When TaSbO4 [Pna21] (spin polarization neglected) is calculated with hybrid DFT (HSE06), the V/N is 13.7 A^3/atom. As measured, TaSbO4 (Pnna) has a volume of 13.37 Å³/atom (diffraction).

We ran hybrid DFT (HSE06) on Ca16N8SeF7 [P-1] and found that its enthalpy of formation is -1.92 eV/atom.

We ran DFT (r2SCAN) on TaGa [P4/mmm] and found that its mass density is 12.78 g/cc, its signed distance to the hull of all other phases (positive above) is 169 meV atom⁻¹, its atomisation energy per atom is 5.55 eV/atom and its N(EF) is 0.40 per eV per atom.

We ran DFT (r2SCAN) on PdAu2Ga3 [Pmc21] and found that its computed E_gap is 0.00 eV.

When LuOs3B2 [P6/mmm] is calculated with DFT (PBEsol), the enthalpy of formation is -0.32 eV/atom.

When Ge3TeSe2 [C2/m] is calculated with hybrid DFT (HSE06), the computed E_gap is 0.11 eV.

We ran G₀W₀@r²SCAN on CsNa2F3 [Immm] and found that its computed fundamental band gap from G₀W₀ is 10.21 eV.

We ran DFT (r2SCAN) on CaPdSb(100) surface [Pnma] and found that its WF is 2.40 eV.

When Sc3Bi2S(010) surface [Immm] is calculated with DFT (PBEsol), the surface energy σ is 0.49 J m-2.

We ran DFT (r2SCAN) on V5C2(111) surface [C2/m] and found that its WF is 3.91 eV.

We ran DFT (r2SCAN) on Ca6Pt5(20-1) surface [C2/m] and found that its surface energy σ is 0.75 J m-2.

When CsCuSe4 [P212121] is calculated with DFT (r2SCAN), the V/N is 30.2 A^3/atom.